Formula, Space group, Case, Functional, Remark, EA [eV], observed
CsClF2(010) surface, C2/m, 12.1 Å film, r2SCAN, -, 2.59, -
Sn2Ge3S2Se3, Cm, "(010) surface, 5.9 Å film", HSE06, -, 3.92, -
CaTlI3, -, "substitutional cadmium on the thallium site in a sheet, 1 in 6", LDA, doubtful, 4.31, -
perovskite SrIrO3, Pnma, "(001) surface, 11.0 Å film", HSEsol+SOC, doubtful: this k-mesh is coarse for a metal, 5.07, -
CsI2Br, Pnma, "(001) surface, 14.5 Å film", HSEsol, -, 3.85, -
Ag2HfCl6, -, "neutral Ag vacancy in a sheet, 36-atom cell", HSE06, -, 7.76, -
Ga3Al2P5(100) surface, Imm2, 3.9 Å film, HSE06, -, 3.46, -
Mo3S2Se4, -, two-dimensional (2D) nanosheet, r²SCAN+rVV10, doubtful, 3.90, -
CaAl2Se4, -, "(100) thin film, about 7 Å thick (on the ordered crystal's own axes), with Te for the outermost Se", r2SCAN, -, 3.25, -
Ag2Zn2TeO6(010) surface, C2/m, 13.8 Å film, HSE06, -, 3.52, -
Ca2V2O7(110) surface, C2/m, 5.6 Å film, PBEsol+U, -, 2.90, -
CsSbF4, C2, "(100) surface, 11.3 Å film", mBEEF, -, 2.36, -
SnBiSbTe4, P2/m, "two-dimensional (2D) nanosheet, 2 layers", LDA, -, 4.35, -
Pb2CdSeTe2(11-20) surface, P3m1, 4.4 Å film, PBEsol, -, 3.82, -
InGaN2, -, "(100) thin film, about 8 Å thick ({11-20} on the underlying hexagonal axes), with Y for the outermost In", LDA, -, 3.19, -
MnTiF6(001) surface, Fm-3m, 11.9 Å film, HSE06, -, 4.47, -
Ga4NP2As(010) surface, Cm, 5.6 Å film, PBEsol, -, 4.79, -
Cd4ZnSSe4(11-20) surface, R3m, 4.2 Å film, r2SCAN, -, 3.65, -
Cd3ZnS3Se(010) surface, Cm, 10.2 Å film, PBEsol, -, 4.21, -
La2SnO5(100) surface, Pbam, 9.8 Å film, HSE06, -, 3.01, -
AcOBr, P4/nmm, "(100) surface, 6.4 Å film", HSE12, -, 1.47, -
Lu2S2Te, Immm, "(010) surface, 5.2 Å film", SG4, -, 3.17, -
MoTe2, P-6m2, "two-dimensional (2D) nanosheet, 2 layers", rVV10, -, 4.02, "MoTe2 (P63/mmc): electron affinity 4.14 eV (film, 5.6 nm, UPS valence edge combined with the Tauc gap)"
Hf3PtS8, P2/m, "sheet, 1 layer", TASK, -, 4.90, -
Cu2ZrS3, -, sheet, PBEsol, -, 4.72, -
CeH2P2O6, -, sheet, GAM, -, 6.01, -
Ba3Lu2O6, I4/mmm, "(101) surface, 4.2 Å film", HSE06, -, 1.26, -
MgCdZn3Te5(010) surface, Cm, 8.8 Å film, PBEsol, -, 3.49, -
HgSbAs(11-20) surface, P3m1, 4.0 Å film, PBEsol, -, 4.06, -
ScMoO4F(001) surface, C2/m, 14.8 Å film, r²SCAN+D3(BJ), -, 5.08, -
InSbSe3, P3m1, "two-dimensional (2D) nanosheet, 3 layers", HLE17, doubtful, 5.59, -
LaNiSb(11-20) surface, P63/mmc, 6.5 Å film, HSE06, doubtful: this k-mesh is coarse for a metal, 3.47, -